formula; symmetry; system; expt.; theory; remark; result
CsSr₂SbO; P4/mmm; -; -; PBEsol; -; "G_Hill 22.40 GPa; polycrystalline Young's modulus (Hill) 56.71 GPa; elastic constant C11 68.71 GPa; elastic constant C12 42.92 GPa; elastic constant C13 12.79 GPa; elastic constant C33 89.21 GPa"
Ta₅Co; Cmmm; -; -; HSE06; -; formation enthalpy -0.04 eV atom⁻¹
Pb₂HfSnO₆; Imm2; -; -; PBEsol; -; computed smallest valence-to-conduction band gap at the same k-point 1.810 eV
SnSi2Ge4C; Pm; -; -; PBEsol; -; "highest Γ-point phonon frequency of the simulation cell 624.1 cm⁻¹; mixing energy relative to SnSi₆C and SnGe₆C in the Pm structure 31.34 meV atom⁻¹"
Y3C2; P-3m1; -; -; HSE06; -; computed band-gap energy 0.00 eV
MnAu₂; I4/mmm; -; ordered moment 3.6 μB (powder, for Mn, 0 K, neutron diffraction); r²SCAN; -; "mean density of states in a window of roughly ±0.2 eV centred on EF 0.320 states/eV per atom; Fermi velocity averaged over the Fermi surface 8.679 10⁵ m/s; near-EF spin polarization -13.37 %; largest local magnetic moment (spin contribution) 4.223 Bohr magnetons"
SnGeMo₂O₈; Imm2; -; -; r²SCAN; not the ground state; net magnetic moment μ 0.33 Bohr magnetons per atom
Pd₇Al; Fm-3m; -; -; GFN1-xTB (tight binding); -; volume per atom 15.4 Å^3/atom
Ga₂AlNAs₂; P3m1; -; -; LDA; -; volume per atom 18.4 Å^3/atom
chalcopyrite zinc germanium arsenide; -; -; formation enthalpy -73.2 kJ/mol; PET-OMat-S (machine-learned potential); -; formation enthalpy -0.15 eV atom⁻¹
Co₂HfGa; P4/mmm; (001)-plane biaxial strain: +3%; -; PBEsol; without LO-TO splitting; top zone-centre optical mode 225 cm⁻¹
Cu₁₀SnGe; C2/m; pressurized to 1.5 GPa; -; PET-OMat-S (machine-learned potential); -; volume per atom 12.9 Å^3/atom